HSE run on B5Ga3N7P [#156] finished: theoretical bandgap = 1.31 eV
r2SCAN+rVV10 run on Co8Ni [#139] finished: E_f = -0.02 eV/atom
GFN1-xTB (tight binding) run on wurtzite BP [P63mc], +4.5% shear strain between [1-100] and [11-20] (remark: doubtful) finished: conduction-band effective mass = 0.58 m0; vs experimental value: unstrained BP (zincblende, F-43m): electron mass = 0.67 m_e (300 K)
r2SCAN+D3(BJ) run on Nb3SSe [#63] finished: volume = 18.5 Å^3/atom
vdW-DF3-opt2 run on GeSb4Se7 [#164], at 4 GPa finished: volume = 24.2 Å^3/atom
PET-OMat-S (machine-learned potential) run on GaMgZn [#107] (remark: doubtful: it relaxed to a cell whose proportions differ from the given one's by over 8%) finished: C11 = 45.43 GPa, C12 = 50.25 GPa, C13 = 41.39 GPa, C33 = 67.39 GPa, C44 = 6.76 GPa
rev-vdW-DF2 run on As2O2S [#1], P1 order with 56% unlike pairs finished: relative energy vs. C2 ordering = -20.62 meV atom⁻¹
SCAN+rVV10 run on C4H10N2O4 [#19], at 8 GPa finished: volume = 6.4 Å^3/atom; vs experimental value: C4H10N2O4 (P212121) at ambient pressure: volume = 8.11 Å³/atom (diffraction)
HSE run on Mo5Ti3 [#123], +1.2% biaxial strain in the (110) plane finished: theoretical bandgap = 0.00 eV
GGA-PBEsol run on AlBi5Y4 [#87] finished: volume = 29.7 Å^3/atom
r²SCAN run on CoGeMo [#62], at 4 GPa finished: volume = 13.0 Å^3/atom
AM05 run on AgCd2AlSe4 [Cm], +3% uniaxial strain along [100] finished: theoretical E_g (direct) = 0.185 eV
r2SCAN+SOC run on ordered Ta0.625Nb0.375N [#38] finished: E_f = -1.27 eV/atom
r²SCAN run on H4MnNS6Sb3 [#146], on the lattice of H4MnAs3NS6 finished: maximum spin magnetic moment on a single atom = 4.423 μ_B
r2SCAN+D3(BJ) run on Br14C20N4 [#2], at 3 GPa finished: calculated density = 3.728 g cm⁻³, mean nearest-neighbour distance = 1.550 Å, average distance from the Br site to the atoms in its nearest-neighbour shell = 1.860 Å
HSE run on AcFeO4Sr [#107], spins parallel finished: maximum spin magnetic moment on a single atom = 4.205 μ_B